| compound | space group | case | method | remark | result | experiment |
|---|---|---|---|---|---|---|
| Ta4C3N | P63/mmc | - | DFT-r2SCAN | - | theoretical band gap E_g 0.0 eV | - |
| GaHfSe3 | P-3m1 | - | DFT-HSE06 | - | theoretical band gap E_g 0.9 eV | - |
| Eu4Hf13N21 | C2/m, #12 | - | DFT-PBEsol | the magnetic order is undecided | net spin moment 0.7 Bohr magnetons per atom | - |
| Sr8InSn7O24 | P-1, #2 | - | r²SCANh | - | ρ_calc 6.35 g/cm^3; formation energy with respect to competing phases 38 meV atom⁻¹ | - |
| IrGe | Pnma, #62 | - | DFT-r2SCAN | - | V/N 16 Å³ per atom | volume 15.37 Å³/atom (diffraction) |
| Nb2Mo3O14 | Pm | - | DFT-r2SCAN | - | net spin moment 0.0 Bohr magnetons per atom | - |
| PbHg10TcSe4S8 | P1, #1 | - | r²SCAN+rVV10 | - | ρ_calc 7.49 g/cm^3; formation energy with respect to competing phases 176 meV atom⁻¹; cohesive energy E_c 2.35 eV/atom | - |
| CsHfAsS | P2_1/m, #11 | - | DFT-HSE06 | - | theoretical minimum direct energy gap 0.72 eV; theoretical energy gap including spin-orbit interaction 0.71 eV | - |
| Cd2B2O5 | P-1, #2 | (10-2) facet | DFT-r2SCAN | - | ionization energy 6.2 eV | - |
| HfTaN2 | P6_3/mmc, #194 | (10-11) facet | DFT-r2SCAN | - | E_vac − E_F 3.7 eV | - |
| La7Cu16ZrO32 | P1, #1 | - | r²SCAN+U | - | ΔE_f -1.9 eV/atom | - |
| Rh3In5Te2 | I-43m, #217 | - | DFT-PBEsol | - | V/N 21 Å³ per atom | - |
| Co15Pt5Cu3Ga | P-3m1 | - | DFT-r2SCAN | - | ΔE_f -0.1 eV/atom | - |
| HgBe7Te8 | P3m1, #156 | - | r²SCAN+rVV10 | - | ρ_calc 5.58 g/cm^3; formation energy with respect to competing phases 35 meV atom⁻¹; cohesive energy E_c 3.37 eV/atom | - |
| TlBa2TaNb2O10 | Cmcm, #63 | - | DFT-r2SCAN | - | shear modulus 33 GPa; Young's modulus 88 GPa | - |
| SrCuGa | P2_13, #198 | (111) facet | DFT-r2SCAN | - | surface formation energy 0.9 J m⁻² | - |
| beta-MoTe2 | - | - | r²SCAN+D4 | - | K_0 36 GPa | bulk modulus 24 GPa (1T' monoclinic, high-pressure XRD equation of state) |
| CsSc4Ir12Zn2Sn2 | Cmmm, #65 | - | DFT-r2SCAN | - | ρ_calc 12.93 g/cm^3; formation energy with respect to competing phases 132 meV atom⁻¹; cohesive energy E_c 5.81 eV/atom; DOS at the Fermi level 0.65 per eV per atom | - |
| FeIr4B2 | P-3m1 | - | DFT-r2SCAN | - | weighted surface energy of the Wulff shape 2.08 J m⁻²; Wulff area fraction of the main facet family 36 %; degree of flatness of the equilibrium particle shape 1.01; elongation of the Wulff shape 1; formation energy E_f of 5 nm NPs 0.039 eV/atom | - |
| Hf2ReZn | Fm-3m, #225 | (331) facet | DFT-PBEsol | - | surface formation energy 2.2 J m⁻² | - |
| Mg2MnN2 | Ibca, #73 | - | r²SCAN+rVV10 | - | ΔE_f -0.8 eV/atom | - |
| Ga16Al15Si2As31 | Cm, #8 | - | r²SCANh | - | theoretical energy gap including spin-orbit interaction 1.64 eV; ρ_calc 4.47 g/cm^3; formation energy with respect to competing phases 19 meV atom⁻¹ | - |
| AlTaO4 | Pbcn, #60 | - | DFT-r2SCAN | - | ρ_calc 7.52 g/cm^3; formation energy with respect to competing phases -27 meV atom⁻¹; cohesive energy E_c 7.03 eV/atom | density 7.47 g/cm³ (alumotantite) |
| RbY3F10 | Fm-3m, #225 | - | r²SCAN+rVV10 | - | K_0 99 GPa | - |